Computed values

YScTi₄Co₂ (space group Pm, No. 6), at a pressure of 10 GPa by PET-MAD-S 1.6 (machine-learned potential) => atomic volume 16 Å³/atom
ZnO2 (space group Pa-3) by DFT (LDA) => atomic volume 9 Å³/atom
WCo5PtAl (space group Amm2) by DFT (PBEsol) => atomic volume 12 Å³/atom
Ta₃NbO₁₀ (space group Cm, No. 8), at a pressure of 8 GPa by DFT (r2SCAN) (remark: doubtful: the cell's symmetry or starting geometry may have kept it from a lower structure) => atomic volume 13 Å³/atom
RhPtCuAl6 (space group P4mm) by MACE-MPA-0 (machine-learned potential) => atomic volume 17 Å³/atom
Pd₄Au₅ (space group I4/mmm, No. 139) by SevenNet-0 (machine-learned potential) => atomic volume 17 Å³/atom
Ti₂Ta₃Hf₃ (space group Immm, No. 71) by SG4 => atomic volume 19 Å³/atom
Zr₂Ni₁₂Si₇ (space group P3̄, No. 147) by r2SCAN+rVV10 => atomic volume 12 Å³/atom
AlB₂N₃ (space group C2/m, No. 12) by r2SCAN+rVV10 => atomic volume 10 Å³/atom
RbNaIrF6 (space group P312) by DFT (r2SCAN) => atomic volume 18 Å³/atom
BaSrSn₄ (space group P2/m, No. 10) by DFT (r2SCAN) => atomic volume 35 Å³/atom
ZrNiSi3 (space group Cmmm), at 12 GPa by DFT (r2SCAN) => atomic volume 14 Å³/atom
Ba₂NiPtO₆ (space group P3m1, No. 156) by PET-OMAD-S (machine-learned potential) (remark: doubtful) => atomic volume 14 Å³/atom
UAgCu4 (space group F-43m) by hybrid DFT (HSE06) (remark: not the ground state; doubtful) => atomic volume 15 Å³/atom
Pb₂HfZrO₆ (space group P4/mmm, No. 123) by MACE-MPA-0 (machine-learned potential) => atomic volume 15 Å³/atom
orthorhombic lanthanum cuprate, +1.5% [010] uniaxial strain by PET-MAD-S 1.6 (machine-learned potential) => atomic volume 14 Å³/atom; vs expt.: unstrained La2CuO4 (Cmce): volume 13.58 Å³/atom (diffraction)